Calculated properties

When tetragonal Cd2CuMn [P4/mmm, no. 123] (+1.2% equibiaxial strain in (001)) is calculated with PBE, the lattice constant a is 3.133 Å, the lattice constant c is 7.048 Å, the density is 8.242 g/cm³, the mean distance to the nearest neighbour is 2.802 Å, the shortest distance from Mn to its first shell of neighbours is 2.889 Å and the longest distance from Mn to its first shell of neighbours is 3.133 Å.

When delta-hafnium nitride is calculated with PBEsol (remark: doubtful), the mean Fermi velocity is 10.99 10⁵ m/s.

We ran LDA on orthorhombic Sn2PI [Pmc21, no. 26] (-1.5% equibiaxial strain in (100)) and found that its density of states at the Fermi level is 0.244 states/eV per atom.

We ran SevenNet-0 (machine-learned potential) on tetragonal FeBaCO2 [P4/mmm, no. 123] (remark: without LO-TO splitting) and found that its top optical phonon is 744 cm-1.

When skutterudite iridium triantimonide (uniaxial strain ∥ [111]: -2.4%) is calculated with SevenNet-0 (machine-learned potential), the energy relative to the unstrained cell is 2.455 meV/atom and the uniaxial stress, positive in tension is -1.258 GPa.

When AuIn4 [I4/mmm] is calculated with PET-OMat-S (machine-learned potential) (remark: doubtful: it relaxed to a cell whose proportions differ from the given one's by over 8%; without LO-TO splitting), the top optical phonon is 100 cm-1.

When α-magnesium (+1% equibiaxial strain in (0001)) is calculated with PET-OMAD-S (machine-learned potential), the volume is 22.7 Å³/atom. Experiment gives unstrained Mg (P63/mmc) a volume of 23.24 Å³/atom (diffraction).

We ran PBE+D3(BJ) on hexagonal SbVTe4 [P-6m2, no. 187] and found that its density is 7.090 g/cm³, its mean distance to the nearest neighbour is 2.870 Å, its lattice constant a is 3.618 Å, its lattice constant c is 14.12 Å and its mean distance from the Te site to its 3 nearest neighbours is 2.870 Å.

We ran PBEsol on rhombohedral Rh3Te8 [R-3, no. 148] (-2.25% [1-100] uniaxial strain, lateral dimensions fixed) and found that its density of states within about 0.4 eV of the Fermi level is 0.336 states/eV per atom and its uniaxial stress, positive in tension is -3.255 GPa.

When tetragonal Al2CoPt [P4/mmm, no. 123] is calculated with vdW-DF-C09, the density of states within about 0.2 eV of the Fermi level is 0.415 states/eV per atom, the mean Fermi velocity is 5.400 10⁵ m/s, the spin polarisation near the Fermi level is 7.09 % and the largest spin moment on one atom is 0.681 μB.

When Si2GeO6 [C2] (-0.75% uniaxial strain along [100]) is calculated with GLLB-SC (remark: doubtful), the hole mass (harmonic mean over directions) is 4.251 m_e.

When ZnSiN2 [R-3m] (+3.6% shear strain between [0001] and [11-20]) is calculated with GLLB-SC, the hole mass (harmonic mean over directions) is 0.661 m_e.

When vaterite calcium carbonate (Ama2 model) is calculated with SCAN, the mean electron mass is 1.04 m_e.

We ran HSE06@PBE on PbSeO3 [P21/m] (-1.6% biaxial strain in the (001) plane) and found that its theoretical smallest direct gap is 3.945 eV. When unstrained PbSeO3 (P21/m) is measured, the band gap is 3.17 eV.

We ran PBE on a 2D sheet of GaInS2 (in the unit cell of InGaSe2) (remark: doubtful) and found that its ionization energy is 6.08 eV.

We ran PBEsol on stannite copper zinc germanium selenide and found that its volume is 21.4 Å³/atom. Experiment gives it a volume of 21.73 Å³/atom (diffraction).